At the PBEsol level, a (001) slab of tetragonal Pt4NiCu4 (I4/mmm, No. 139) (3.7 Å thin film) shows a magnetic moment of 0.16 Bohr magnetons per atom.

According to PBEsol, the (101) surface of PtNi5 (P4/mmm) (12.5 Å film) has a magnetic moment of 0.60 Bohr magnetons per atom.

At the r²SCAN level, a (100) slab of tetragonal UOS (P4/nmm, No. 129) (3.7 Å thin film) shows a magnetic moment of 0.67 Bohr magnetons per atom.

According to r²SCAN, a (11-20) slab of trigonal KMnSbI6 (P312, No. 149) (15.1 Å thin film) has a magnetic moment of 0.56 Bohr magnetons per atom.

At the BEEF-vdW level, monoclinic SrCuMnSe3 (P21/m, No. 11) shows a magnetic moment of 0.67 Bohr magnetons per atom.

At the HSE06 level, a (001) slab of orthorhombic Fe5Co6Al (Immm, No. 71) (6.0 Å thin film) shows a magnetic moment of 2.09 Bohr magnetons per atom.

According to r²SCAN, a (11-20) slab of rhombohedral AuCrTe2 (R-3m, No. 166) (7.9 Å thin film) has a magnetic moment of 0.75 Bohr magnetons per atom.

At the PBEsol level, a (001) slab of orthorhombic MnFeB3 (Cmcm, No. 63) (10.3 Å thin film) shows a magnetic moment of 0.62 Bohr magnetons per atom.

According to r²SCAN, a (100) slab of monoclinic FePt3Ga (C2/c, No. 15) (8.7 Å thin film) has a magnetic moment of 0.77 Bohr magnetons per atom.

According to r²SCAN, a (100) slab of monoclinic Fe2Pd8Ag (C2/m, No. 12) (6.6 Å thin film) has a magnetic moment of 0.87 Bohr magnetons per atom.

At the HSE06 level, a (100) slab of double perovskite Sr2CoWO6 (I4/m, No. 87) (5.5 Å thin film) (remark: not the ground state) shows a magnetic moment of 0.30 Bohr magnetons per atom.

At the r²SCAN level, orthorhombic Y3IrO7 (Cmcm, No. 63) shows a magnetic moment of 0.18 Bohr magnetons per atom.

According to HSE06, cubic MgCr5Se8 (F-43m, No. 216) has a magnetic moment of 1.14 Bohr magnetons per atom.

At the HSE06 level, the (11-20) surface of HNiOCl (P63mc) (5.0 Å film) shows a magnetic moment of 0.50 Bohr magnetons per atom.

At the r2SCAN+rVV10 level, a (11-20) slab of hexagonal CrN2 (P-6m2, No. 187) (8.0 Å thin film) (remark: doubtful) shows a magnetic moment of 0.22 Bohr magnetons per atom.

According to PBEsol, the (100) surface of MgMnP (P4/nmm) (9.3 Å film) has a magnetic moment of 0.57 Bohr magnetons per atom.

According to r²SCAN, the (110) surface of Tl2ReCl2Br4 (C2/m) (11.5 Å film) (remark: not the ground state) has a magnetic moment of 0.33 Bohr magnetons per atom.

According to r2SCAN+rVV10, a (001) slab of orthorhombic IrCo (Pnma, No. 62) (10.3 Å thin film) has a magnetic moment of 1.26 Bohr magnetons per atom.

According to HSE06, a (100) slab of tetragonal NpAsS (P4/nmm, No. 129) (3.8 Å thin film) has a magnetic moment of 1.33 Bohr magnetons per atom.

At the r²SCAN level, a (100) slab of tetragonal NpRu2Si2 (I4/mmm, No. 139) (4.1 Å thin film) shows a magnetic moment of 0.72 Bohr magnetons per atom.

At the HSEsol level, a (110) film of Sc2CoGa (thickness ≈ 9 Å) (remark: not the ground state) shows a magnetic moment of 0.20 Bohr magnetons per atom.

According to r²SCAN, FeCo4 (R-3m) has a magnetic moment of 2.05 Bohr magnetons per atom. In experiments on Fe0.2Co0.8 (alloy), the saturation moment per atom is 1.95 μB.

At the HSE12 level, a sheet of triclinic AuCoF6 (P-1, No. 2) (2 layers thick) shows a magnetic moment of 0.50 Bohr magnetons per atom.

At the r2SCAN0 level, BaSr3Cu2Si4O14 (Cm) shows a magnetic moment of 0.08 Bohr magnetons per atom.

According to PBEsol, a (110) slab of tetragonal Co3CuAl2 (P4mm, No. 99) (3.9 Å thin film) has a magnetic moment of 0.65 Bohr magnetons per atom.

According to PBEsol, Ni10SiGe (P-1) has a magnetic moment of 0.06 Bohr magnetons per atom.

According to r²SCAN, a (110) slab of cubic ScCoPtGa (F-43m, No. 216) (6.5 Å thin film) has a magnetic moment of 0.26 Bohr magnetons per atom.

According to PBEsol+U, orthorhombic NiV2O6 (Amm2, No. 38) has a magnetic moment of 0.22 Bohr magnetons per atom.

According to r²SCAN, a (001) film of VFe2Pt2 (about 8 Å thick ({110} on the underlying tetragonal axes), with Pd for the outermost Pt) (remark: doubtful) has a magnetic moment of 0.84 Bohr magnetons per atom.

According to PBEsol, hexagonal ScNi5 (P6/mmm, No. 191) has a magnetic moment of 0.22 Bohr magnetons per atom.

At the HISS level, a (100) slab of tetragonal FeSb2O6 (P42/mnm, No. 136) (7.0 Å thin film) shows a magnetic moment of 0.44 Bohr magnetons per atom.

According to PBEsol, Cu2Sb-type MnAlGe has a magnetic moment of 0.61 Bohr magnetons per atom. Measurements on it find a net moment of 0.567 μB/atom (extrapolated to 0 K, by magnetisation measurements, on a single crystal).